Benchmark for C16H22N2O20P4Zn3 (P-1)

Volume. Calculations give 9.64 Å³/atom with r²SCAN+rVV10. Measurements give 10.04 Å³/atom (295 K, diffraction).